Calculated properties

sodalite-type magnesia ((001) in-plane biaxial strain of -3%) was studied in PET-OMAD-S (machine-learned potential), where its mean atomic volume equals 14.0 A^3/atom. Experiment gives unstrained MgO (Fm-3m) a volume of 9.35 Å³/atom (300 K, diffraction).

Within PBE0@PBE, HfZrO4 (space group P21) is found to have a calculated lowest direct bandgap of 6.484 eV.

ordered AlSe0.5S0.5 (space group P-6m2) was studied in r2SCAN, where its m_e* equals 0.83 m₀.

PtAuCu2Zn4 (space group Pmmm) was studied in PBEsol, where its mean atomic volume equals 13.6 A^3/atom.

FeLa2BiO6 (space group R-3) (under uniaxial strain of +1.6% in the [1-100] direction) was studied in PBE, where its maximum spin magnetic moment on a single atom equals 4.122 μB.

Within PBEsol, rh-indium sesquioxide (under uniaxial strain of +1.5% in the [0001] direction) is found to have a strain averaged over the two transverse directions of -0.393 %.

Within PBE, Ga4Al2P5As (space group Cm) ((001) in-plane biaxial strain of +2%) is found to have a hole eff. mass (directional harmonic avg.) of 0.284 m₀.

Within PBEsol, RbAgO (space group I4/mmm) (-1.5% biaxial strain in the (100) plane, other dimensions held) is found to have a m_e* of 0.47 m₀.

Within PBE, Sr2RuNbO6 (space group P4/mmm) (under uniaxial strain of +1% in the [110] direction) is found to have an average DOS within approximately ±0.2 eV of the Fermi level of 0.247 states/eV per atom, a maximum spin magnetic moment on a single atom of 0.885 μB, a strain energy per atom of 0.718 meV/atom and a uniaxial stress (+ tensile, − compressive) of 1.975 GPa.

Cd5S2Se2Te (space group Imm2) was studied in HSE06@PBE, where its calculated energy gap equals 1.08 eV.

ScLuO3 (space group P3m1) (+1.2% biaxial strain in the (0001) plane) was studied in SevenNet-0 (machine-learned potential), where its strain energy per atom equals 2.850 meV/atom and its mean in-plane normal stress in the tension-positive convention equals 3.142 GPa.

Within PET-OMAD-S (machine-learned potential), K2CdSiSe4 (space group I-4) (remark: without LO-TO splitting) is found to have a highest phonon wavenumber at q = 0 (without LO–TO splitting) of 406 cm⁻¹.

Within LDA, a sheet of PbPSe3 is found to have a CBM depth below vacuum of 4.38 eV.

In3GaAl2N6 (space group P3m1) was studied in PBEsol, where its elastic stiffness constant C33 equals 306.7 GPa, its elastic stiffness constant C44 equals 58.56 GPa, its Voigt-Reuss-Hill Poisson ratio ν_VRH equals 0.305, its estimated Vickers hardness (empirical correlation) equals 10.76 GPa, its speed of sound (longitudinal, polycrystalline) equals 6.598 km/s and its aggregate shear-wave velocity V_S equals 3.492 km/s.

Within LDA, AuAg2Sb3 (space group Amm2) is found to have an average DOS within approximately ±0.2 eV of the Fermi level of 0.442 states/eV per atom.

Within TPSS, Sc5AlN6 (space group R3) (in the unit cell of Ga5AlN6) (remark: doubtful) is found to have a hole eff. mass (directional harmonic avg.) of 2.346 m₀.